DFT results

- indium phosphide (InP), film, in (110) orientation,, approximately 10 Å thick, with As on the outermost P sites: HSE valence band maximum below the vacuum level 5.4 eV
- Zr2S3Se (space group C2/m), sheet, 1 layer: r2SCAN+rVV10 valence band maximum below the vacuum level 6.5 eV; vs expt.: ZrS1.5Se0.5 (alloy, P-3m1): ionisation energy 6.74 eV ((001) face, photoemission threshold)
- La3NPBi (010) surface (space group P2_1/m), 4.3-Å-thick slab: r2SCAN+SOC valence band maximum below the vacuum level 3.0 eV
- zirconium oxide (ZrO2) (space group C2/m), (010) facet, 16.3-Å-thick slab: GGA-PBEsol valence band maximum below the vacuum level 6.5 eV
- HgZnSeTe (space group Pmn21), (010) surface, 8.7 Å film: HSE (remark: doubtful: this k-mesh is coarse for a metal) valence band maximum below the vacuum level 5.5 eV
- ZnSi2O5 (001) surface (space group Cmcm), 9.7-Å-thick slab: r²SCAN valence band maximum below the vacuum level 7.6 eV
- TaN (space group I41md), (110) surface, 9.2 Å film: GGA-PBEsol valence band maximum below the vacuum level 3.2 eV
- praseodymium chromium oxide (PrCrO4) (space group I4_1/amd), (110) facet, 5.1-Å-thick slab: r²SCAN valence band maximum below the vacuum level 5.0 eV
- ZrPdGe (space group P21/m), (010) surface, 3.9 Å film: GGA-PBEsol valence band maximum below the vacuum level 4.5 eV
- CdAt2 (space group P-3m1), sheet, 2 layers: r2SCAN+D3(BJ) valence band maximum below the vacuum level 6.0 eV
- ordered Bi2Se0.5Te2.5 (010) surface (space group C2/m), 4.3-Å-thick slab: HSE valence band maximum below the vacuum level 5.2 eV
- In3P2Sb (110) surface (space group Cmc2_1), 12.7-Å-thick slab: LDA valence band maximum below the vacuum level 5.2 eV